Simulation summary

## Co2TiNa3O6 (C2/m)
PBEsol results
computed energy gap: 0.0 eV

## Ba4RhAsBrCl (P2/m)
r2SCAN+D3(BJ) results
lowest optical phonon frequency at Γ (imaginary shown as negative): 29.34 cm⁻¹

## CuNi2Nb (P4/mmm), with the lattice vectors of NbIr2Cu
r2SCAN results
net magnetization: 0.5 μB per atom

## AuNb (P4/mmm)
PBEsol results
cell volume per atom: 17 A^3/atom

## rutile vanadium(IV) oxide, under an applied pressure of 10 GPa
HSE06 results
net magnetization: 0.3 μB per atom

## CuRhTe4 (P2/m), uniaxial strain ε = -1.6% along [100]
PBEsol results
remark: without LO-TO splitting
maximum zone-center phonon frequency (no LO-TO splitting): 211 cm⁻¹

## BaLa2Se3 (P-3m1)
revTPSS results
remark: doubtful: it includes the strain energy of another functional's geometry
formation energy from the elements: -2.1 eV per atom

## MnW3 (Cmmm)
PBEsol+SOC results
electronic DOS in a window of about ±0.2 eV centered on the Fermi energy: 0.662 states/eV per atom
maximum atom-resolved spin moment: 1.875 Bohr magnetons
largest absolute orbital contribution to an atom's magnetic moment: 0.087 Bohr magnetons

## Ag3TeF (R3)
r2SCAN results
remark: doubtful: two programs disagree under PBEsol
ε_∞ (isotropic average): 8.415
mean long-wavelength refractive index: 2.901

## TaF4 (I4/mmm)
r2SCAN+D3(BJ) results
remark: doubtful
cell length c: 7.885 Å

## ReVS3Se (P3m1), with the lattice vectors of WReS3Se
r2SCAN+D3(BJ) results
net magnetization: 0.3 μB per atom

## trinickel carbide (R-3c), uniaxial strain ε = +2% along [11-20]
HSEsol results
electronic DOS in a window of about ±0.2 eV centered on the Fermi energy: 0.349 states/eV per atom
elastic strain energy: 1.623 meV atom⁻¹
uniaxial stress (+ tensile, − compressive): 3.154 GPa

## Pd3Pt2 (I4/mmm), biaxially strained by +0.5% in the (110) plane
HSE06 results
cell volume per atom: 15 A^3/atom

## Al2Ag3La (P6/mmm)
r2SCAN results
cell volume per atom: 20 A^3/atom
measured: volume = 20.21 Å³/atom (diffraction)

## Ti2N (P63/mmc)
HSE06 results
lowest optical phonon frequency at Γ (imaginary shown as negative): -84.91 cm⁻¹

## InBiSb2Se6 (Imm2)
HISS results
computed energy gap: 0.0 eV

## MoSbBi (I4/mmm), biaxially strained by +0.5% in the (001) plane
r2SCAN+D3(BJ) results
cell volume per atom: 25 A^3/atom

## GaInSc2N4 (R-3m)
PET-OMat-S+D3(BJ) (machine-learned potential) results
cell volume per atom: 11 A^3/atom

## AlNiZr (P63/mmc)
PET-OMat-S (machine-learned potential) results
lowest optical phonon frequency at Γ (imaginary shown as negative): 91.96 cm⁻¹

## In2NaCsO2 (Cm)
HSE06 results
computed E_g^dir: 1.903 eV
directional harmonic mean hole mass ⟨1/m_h*⟩⁻¹: 2.108 m₀
Hill-averaged shear modulus G_H: 10.68 GPa
Hill Young's modulus E_H: 26.85 GPa
polycrystalline Poisson's ratio ν (Hill average): 0.257
polycrystalline longitudinal elastic wave velocity v_l: 2.693 km/s

## tetragonal perovskite TiSnO3
r2SCAN results
ε_∞ (isotropic average): 6.124
mean long-wavelength refractive index: 2.475

## Ba2Ir2RhAuB4 (C222)
PBEsol results
electronic DOS in a window of about ±0.2 eV centered on the Fermi energy: 0.349 states/eV per atom

## RbYS2 (P63/mmc)
r2SCAN results
cell volume per atom: 27 A^3/atom
measured: RbYS2 (R-3m): volume = 26.95 Å³/atom (302 K, diffraction)

## N2S3O (Cc), at 4 GPa
rVV10 results
cell volume per atom: 16 A^3/atom

## GaAl2P3 (P3m1)
PBEsol on HSE06 bands with spin–orbit coupling results
isotropically averaged electron mobility μ_e at 300 K: 436.2 cm2/V·s
μ_e in the basal plane at 300 K: 433.4 cm2/V·s
μ_e along c at 300 K: 441.9 cm2/V·s
directionally averaged hole mobility at 300 K: 132.9 cm2/V·s
μ_h,ab (300 K): 158.1 cm2/V·s
μ_h,c (300 K): 82.51 cm2/V·s

## L12 SnPd3, biaxially strained by +3% in the (110) plane
rSCAN results
elastic strain energy: 22.13 meV atom⁻¹
mean biaxial stress (tension positive): 7.357 GPa

## YGe3 (Cmcm), +2% uniaxial strain along [010], other dimensions held
v2-sregTM results
electronic DOS in a window of about ±0.2 eV centered on the Fermi energy: 0.302 states/eV per atom

## Ba2TiPdO6 (Fm-3m)
PET-OMat-S+D3(BJ) (machine-learned potential) results
polycrystalline longitudinal elastic wave velocity v_l: 6.322 km/s
polycrystalline transverse sound velocity: 3.643 km/s
Θ_D (elastic): 512.1 K

## SnCdS2 (P63mc)
HSE06 results
computed E_g^dir: 2.093 eV

## Co2FeSb (I4/mmm), biaxially strained by -1.5% in the (001) plane
LDA results
net magnetization: 0.9 μB per atom

## RbAuC2 (P4/mmm), -4.5% uniaxial strain along [001]
r2SCAN results
length of lattice vector a: 4.495 Å
cell length c: 4.958 Å
density: 5.079 g/cm3
average nearest-neighbor distance ⟨d_NN⟩: 1.884 Å
shortest center-to-vertex distance in the C coordination polyhedron: 1.215 Å
longest C–X distance (X = first-shell neighbor): 1.215 Å

## Ag5Pt (P-6m2)
LDA results
formation energy from the elements: 0.0 eV per atom